Simulation summary

With PBEsol+SOC, we obtain for Co7Au (space group No. 225) a total magnetic moment per atom of 1.45 μB/atom. With HSE, we obtain for VPd3 (space group No. 221) a total magnetic moment per atom of 0.57 μB/atom. Calculations on MgCo (space group No. 123) with SCAN yield a total magnetic moment per atom of 0.62 μB/atom. Calculations on NiCo3 (space group No. 221) (at the lattice parameters of MoCo3) with LDA yield a total magnetic moment per atom of 1.39 μB/atom. Calculations on Sc2TiCu3 (space group No. 65) with HSE yield a total magnetic moment per atom of 0.34 μB/atom. With r²SCAN, we obtain for La6IrO12 (space group No. 148) (+2.4% uniaxial deformation along [0001]) a total magnetic moment per atom of 0.16 μB/atom. With SOGGA, we obtain for TiCrSn2O8 (space group Immm) a total magnetic moment per atom of 0.17 μB/atom. With LDA, we obtain for Ti5Mn3Ge4 (space group C2/m) a total magnetic moment per atom of 0.30 μB/atom. Calculations on CrN (space group No. 187) (at the lattice parameters of MoN) with HSE yield a total magnetic moment per atom of 0.50 μB/atom. Calculations on PrAuSn (space group No. 186) with optPBE-vdW yield a total magnetic moment per atom of 0.72 μB/atom. Calculations on CoGe2 (space group No. 58) (at the lattice parameters of IrGe2) with r2SCAN+rVV10 yield a total magnetic moment per atom of 0.30 μB/atom. Calculations on FeNi4 (space group Immm) with r2SCAN+SOC yield a total magnetic moment per atom of 1.14 μB/atom. When Fe0.2Ni0.8 (alloy, Fm-3m) is measured, the saturation moment per atom is 1.03 μB (magnetisation). Calculations on CoPdPt2N (space group No. 123) with GGA-PBEsol yield a total magnetic moment per atom of 0.35 μB/atom. With LDA, we obtain for Mn2VAl3 (space group P4/mmm) a total magnetic moment per atom of 0.78 μB/atom. Calculations on CoCuAl2 (space group No. 123) with LAK yield a total magnetic moment per atom of 0.29 μB/atom. Calculations on NaFePb2O6 (space group No. 146) with GGA-PBEsol yield a total magnetic moment per atom of 0.15 μB/atom.